* Sc5Al3N8 (space group P4mm): DD-RSH-CAM computed smallest direct gap 1.603 eV
* LiBa2AgAs2 (space group P-6m2): PBEsol elastic Debye temperature 260.5 K
* OsGaIn (space group I4mm): PBEsol formation energy 0.12 eV/atom
* MnFe2Al3 (space group P4/mmm): PBEsol lowest optical phonon at the zone centre (negative if imaginary) 173.4 cm⁻¹
* ScPt2Sn (space group P4/mmm): SCAN volume 17.4 Å³/atom; vs experiment: ScPt2Sn (Fm-3m): volume = 17.28 Å³/atom (diffraction)
* SrCaO2 (space group Pnma): PBEsol hole mass (harmonic mean over directions) 1.280 m_e
* B5P2AsBiSb (space group P1): r2SCAN mean electronic relative permittivity 11.02, long-wavelength refractive index (mean over directions) 3.320
* Ge (space group C2/m): r2SCAN mean distance from the Ge site to its 4 nearest neighbours 2.462 Å
* Ba7SrSi16 (space group Pm): PBEsol hole mass (harmonic mean over directions) 0.418 m_e, shear modulus (Hill average) 22.20 GPa, Young's modulus (Hill average) 55.17 GPa, highest zone-centre vibration of the computed cell 488.7 cm⁻¹, energy of mixing from BaSi2 and SrSi2 in the Pnma structure -1.951 meV/atom, Poisson's ratio (Hill average) 0.243
* Sc2Te3 (space group C2/c): PBEsol density of states within about 0.4 eV of the Fermi level 0.146 states/eV per atom, highest zone-centre vibration of the computed cell 253.6 cm⁻¹
* ZnAlGaSe2STe (space group P1): HSE06 lowest optical phonon at the zone centre (negative if imaginary) 76.24 cm⁻¹
* Ta2W3Mn (space group R-3m): PBEsol elastic constant C13 184.7 GPa, elastic constant C33 361.4 GPa, elastic constant C44 65.24 GPa, largest spin moment on one atom 0.950 μB, Poisson's ratio (Hill average) 0.355, longitudinal speed of sound in a polycrystal 4.712 km/s